Simulation summary

MoAsF (space group R3m, no. 160); HSE; calculated lowest direct bandgap: 2.167 eV
Ti-Ta-Mo compound TiTa<sub>3</sub>Mo<sub>4</sub> (space group Cmm2, no. 35); GGA-PBEsol; unit-cell edge length a: 3.186 Å; unit-cell edge length b: 4.575 Å; length of lattice vector c: 17.79 Å
Ga<sub>2</sub>Al<sub>2</sub>SiO<sub>8</sub> (space group C2/m, no. 12), neutral vacant oxygen site (Va<sub>O</sub>) (next to 1 Al and 2 Si), 39-atom cell; PBE0@PBE; calculated largest spacing between adjacent energy levels near the Fermi level: 4.386 eV; calculated gap between the highest occupied and lowest unoccupied levels: 4.386 eV
ordered Ga<sub>0.5</sub>In<sub>0.5</sub>N (space group R-3m, no. 166); PBE0@PBE; calculated band gap: 1.95 eV; vs experimental value: Ga0.5In0.5N (alloy, wurtzite, P63mc): band gap = 1.75 eV (film, 295 K, optical absorption)
half-Heusler NiZnSb(1 1 0) slab, 6.2 Å film; GGA-PBEsol; average nearest-neighbor distance: 2.490 Å; vertical distance between the film's topmost and bottommost nuclei: 4.371 Å; min. internuclear distance: 2.433 Å
platinum cadmium arsenide (Pt<sub>5</sub>CdAs) (space group P4/mmm, no. 123), substitutional lead on the arsenic site (Pb<sub>As</sub>), 1 in 4; GGA-PBE; unit-cell edge length a: 4.024 Å; length of lattice vector c: 7.465 Å; ⟨d⟩ from the doped site to its 8 NNs: 2.705 Å; relative change in volume per atom: 2.791 %
hafnium zirconium tin sulfide (HfZrSn<sub>2</sub>S<sub>8</sub>) (space group Pm, no. 6), 2D slab, 1 layer; DFT-LDA; E<sub>vac</sub> − E<sub>CBM</sub>: 5.59 eV
ordered MoS<sub>1.5</sub>Te<sub>0.5</sub> (space group Cm, no. 8), 2D slab, 2 layers; r2SCAN+D3(BJ); cleavage energy E<sub>cl</sub>: 0.45 J m⁻²
MnSb<sub>2</sub>F<sub>12</sub>, substitutional tin on the antimony site (Sn<sub>Sb</sub>) in a sheet, 16.7% Sn; r²SCAN; total spin moment m<sub>s</sub> of the cell: 14 μB; largest local magnetic moment (spin contribution): 4.204 μB
CaFCl (space group P4/nmm, no. 129), substitutional oxygen on the fluorine site (O<sub>F</sub>), under +0.75% of biaxial strain in the (001) plane, 25% O; DFT-LDA; total spin moment m<sub>s</sub> of the cell: 1 μB; largest local magnetic moment (spin contribution): 0.480 μB
gallium aluminum phosphide (Ga<sub>2</sub>AlP<sub>3</sub>) (space group P3m1, no. 156), (11-20)-oriented surface, 5.8 Å film; GGA-PBEsol; surface energy σ: 0.97 J m⁻²
Cd4S3Se (space group P3m1); HSE03; calculated largest spacing between adjacent energy levels near the Fermi level: 1.507 eV; calculated gap between the highest occupied and lowest unoccupied levels: 1.507 eV
C (space group Fmmm, no. 69), 2D slab, 5 layers; DFT-LDA; vacuum work function: 4.52 eV; vs experimental value: C (bilayer graphene on H-terminated SiC, P63/mmc): work function = 4.92 eV (few layers, 2 layers, frequency-modulated Kelvin probe force microscopy)
o-HfO<sub>2</sub>(1 0 0) slab (space group Pca2<sub>1</sub>, no. 29), 7.8 Å film; GGA-PBEsol; average nearest-neighbor distance: 1.987 Å; vertical distance between the film's topmost and bottommost nuclei: 7.281 Å; min. internuclear distance: 1.956 Å
stishovite (SiO<sub>2</sub>), (1 0 0)-oriented surface, 14.7 Å film; revPBE; IP: 8.22 eV; vs experimental value: SiO2 (amorphous): ionisation energy = 9.4 eV
NaCl-type CsI(0 0 1) slab, 3.8 Å film; r²SCAN; E<sub>vac</sub> − E<sub>CBM</sub>: 0.95 eV; vs experimental value: CsI (Pm-3m): electron affinity = 0.1 eV
rhombohedral Sb<sub>2</sub>Se<sub>3</sub> (space group R-3m, no. 166), 2D slab, 2 layers; DFT-LDA; E<sub>vac</sub> − E<sub>CBM</sub>: 5.07 eV; vs experimental value: Sb2Se3 (Pnma): electron affinity = 4.15 eV
Sb, (11-20)-cut slab, about 11 Å thick, with As for the outermost Sb; HSEsol (remark: doubtful: the k-points may have missed a band edge, or a crossing of bands); calculated band gap: 0.36 eV
delta-TiH<sub>2</sub>(1 1 0) slab, 7.8 Å film; r²SCAN; average DOS within approximately ±0.2 eV of the Fermi level: 0.453 states/eV per atom
SrCaIr3O8 (space group R3m), neutral Ir vacancy, 26-atom cell, from the pure elements; PET-OMAD-S (machine-learned potential); formation enthalpy: 2.23 eV
ordered NiSi<sub>0.5</sub>Ge<sub>0.5</sub>(0 1 0) slab (space group Pmc2<sub>1</sub>, no. 26), 11.3 Å film; GGA-PBEsol; surface energy σ: 2.27 J m⁻²
Ge<sub>5</sub>Si<sub>7</sub> (space group P3m1, no. 156), neutral germanium on the silicon site (Ge<sub>Si</sub>) (site 4 of 7), 48-atom cell, Si-rich; GGA-PBE; formation enthalpy: -0.07 eV
InAlAsSb(11-20) slab (space group R3m, no. 160), 8.7 Å film; GGA-PBE; E<sub>vac</sub> − E<sub>CBM</sub>: 3.98 eV
palladium nickel silicide (PdNiSi<sub>2</sub>) (space group Pmn2<sub>1</sub>, no. 31), substitutional iron on the palladium site (Fe<sub>Pd</sub>), 1 in 8; GGA-PBEsol; ΔE<sub>sub</sub>: -0.23 eV